compound; space group; case; method; remark; result; lab value
4H-GaSe; -; -; PET-OMAD-S+D3(BJ) (machine-learned potential); -; enthalpy of formation -0.5 eV atom⁻¹; GaSe (phase not stated): formation enthalpy = -38 kcal/mol, or -0.824 eV/atom (298 K)
monoclinic Mg8S6TeSe; Pm; -; r2SCAN+D3(BJ); -; theoretical bandgap energy 2.7 eV; -
orthorhombic Co2C; Pnnm; phosphorus substitutional on carbon, with 25% phosphorus; WC; -; DOS within ~0.4 eV of EF 0.896 states/eV per atom; -
stishovite (SiO2); P42/mnm; (100) surface, 8.5 Å film; HSE06@PBE; -; theoretical bandgap energy 6.5 eV; bulk SiO2 (P42/mnm): optical gap = 8.75 eV (single crystal, 290 K, optical absorption threshold)
monoclinic SrTiO3; Pm; lead substitutional on strontium, 1 of 6 replaced; DFT-PBE; -; "a 3.941 Å; unit-cell parameter b 3.930 Å; c-axis lattice parameter 4.016 Å; average distance from the impurity site to the 12 nearest atoms 2.836 Å; change in cell volume per atom 0.982 %"; -
Zn3InGaO6; R3m; Sn substituting for In, 1 in 4; DFT-PBEsol; -; "a 3.298 Å; c-axis lattice parameter 41.37 Å; average distance from the impurity site to the 6 nearest atoms 2.121 Å; change in cell volume per atom 0.532 %"; -
monoclinic Pt2Co3Ni3; C2/m; -; optB86b-vdW; doubtful: it includes the strain energy of another functional's geometry; enthalpy of formation 0.0 eV atom⁻¹; -
TaC; P63/mmc; neutral Ta interstitial, 32-atom cell, C-rich; BLYP; doubtful: it includes the strain energy of another functional's geometry; formation enthalpy 7.8 eV; -
trigonal Ge4S7Se; P3m1; phosphorus substitutional on sulfur (site 2 of 7), with 14.3% phosphorus; PBEsol+D3; -; theoretical HOMO-LUMO gap 0.000 eV; -
cubic BAs; F-43m; (110) face, 5.1 Å thin film; PBE+D3(BJ); -; work function 5.3 eV; -
WSeTe; P-3m1; -; HSE06@PBE; -; theoretical bandgap energy 1.1 eV; -
Sn3GeS4; -; 2D slab; DFT-HSE06; doubtful; CBM depth below vacuum 3.0 eV; -
monoclinic Ag; C2/m; neutral vacancy (site 2 of 2), calculated in a cell of 27 atoms; DFT-r2SCAN; -; DOS within ~0.4 eV of EF 0.248 states/eV per atom; -
rhombohedral Sb2Te3; R-3m; -; DFT (LDA); doubtful: it includes the strain energy of another functional's geometry; enthalpy of formation -0.1 eV atom⁻¹; formation enthalpy = -56.5 kJ/mol, or -0.117 eV/atom (rhombohedral, 298 K)
rhombohedral Sn2STe; R-3m; (11-20) face, 4.3 Å thin film; DFT-HSE06; -; theoretical bandgap energy 1.6 eV; -
orthorhombic GaNbO4; Pmc2_1; neutral gallium vacancy, calculated in a cell of 24 atoms; DFT-PBE; -; "theoretical largest energy gap near the Fermi level 1.006 eV; theoretical HOMO-LUMO gap 1.006 eV"; -
rhombohedral Ga2SbBi; R3m; (11-20) face, 6.7 Å thin film; PET-OMat-S (machine-learned potential); -; surface energy per unit area 0.4 J/m^2; -
chalcopyrite BeSnP2; -; (110) face, 5.7 Å thin film; r2SCAN+D3(BJ); -; IP 5.5 eV; -
orthorhombic NbW2MoS8; Pmm2; neutral tungsten vacancy (site 2 of 2), calculated in a cell of 24 atoms; r2SCAN+D3(BJ); -; DOS within ~0.4 eV of EF 0.550 states/eV per atom; -
Al; -; (0001) film, about 12 Å thick, with Ni for the outermost Al; DFT-PBEsol; -; theoretical bandgap energy 0.0 eV; -
rhombohedral In2GaAlS6; R3; -; PET-OMat-S+D3(BJ) (machine-learned potential); -; "C44 19.61 GPa; ω_max(Γ) of the simulation cell 365.6 1/cm; formation energy referenced to the R3 phases of Ga3AlS6 and In3AlS6 11.74 meV atom⁻¹; Poisson's ratio from the Hill-averaged bulk and shear moduli 0.348; longitudinal sound velocity vl (polycrystalline) 5.190 km s⁻¹; transverse acoustic velocity vT in polycrystalline form 2.504 km s⁻¹"; -
BiSbSeTe2; R3m; -; HSEsol; -; theoretical bandgap energy 0.4 eV; -
monoclinic HgMg4ZnS4Se2; Cm; -; PET-OMAD-S (machine-learned potential); -; "transverse acoustic velocity vT in polycrystalline form 2.080 km s⁻¹; elastic-constant Debye temperature TD 243.6 K"; -
3R-MoS2; -; 2D slab, 2-layer; PBE+rVV10L; -; IP 5.6 eV; MoS2 (2H monolayer, P63/mmc): ionisation energy = 6.02 eV (monolayer, UPS)